* CdZn2O3 (cadmium zinc oxide) in Imm2, biaxially strained by -1.5% in the (001) plane: DFT-PBE calculated band gap 0.15 eV
* rock-salt SnSb in Fm-3m, -2% uniaxial deformation along [111]: optB86b-vdW calculated band gap 0.00 eV; vs experiment: unstrained SnSb (alloy, R-3m): band gap 0 eV (metallic, no gap)
* alpha-Ga2O3 in R-3c: PBEsol+D3(BJ) calculated band gap 2.30 eV; vs experiment: band gap 5.1 eV (α, corundum)
* InGa5As6 in P3m1, -1% uniaxial strain along [0001]: DFT-r2SCAN calculated band gap 0.55 eV
* Y2HfZrO7 (yttrium hafnium zirconium oxide) in Cm: GW (G0W0@PBE) calculated band gap 5.86 eV
* Ag4PdNiSn2 intermetallic in Pm, biaxially strained by -1% in the (001) plane: revTPSS calculated band gap 0.00 eV
* GeSiO4 in Cmmm: HSEsol calculated band gap 5.07 eV
* AgCuSn intermetallic in I4/mmm: revTPSS calculated band gap 0.00 eV
* CsYHgSe3 (cesium yttrium mercury selenide) in Cmcm: HSE06@PBE calculated band gap 2.30 eV; vs experiment: band gap 2.54 eV (single crystal, (001) face, single-crystal optical absorption)
* Ag3Bi2SbSe6 in P-3m1, on the lattice of Ag3Bi2SbS6: DFT-PBE calculated band gap 0.00 eV
* rhombohedral KO3I in R3m: DFT-PBEsol calculated band gap 2.10 eV; vs experiment: KO3I (P1): optical gap 4.02 eV (single crystal, 298 K, optical absorption edge)
* ZrS2 (zirconium sulfide), atomically thin sheet: rSCAN calculated band gap 1.26 eV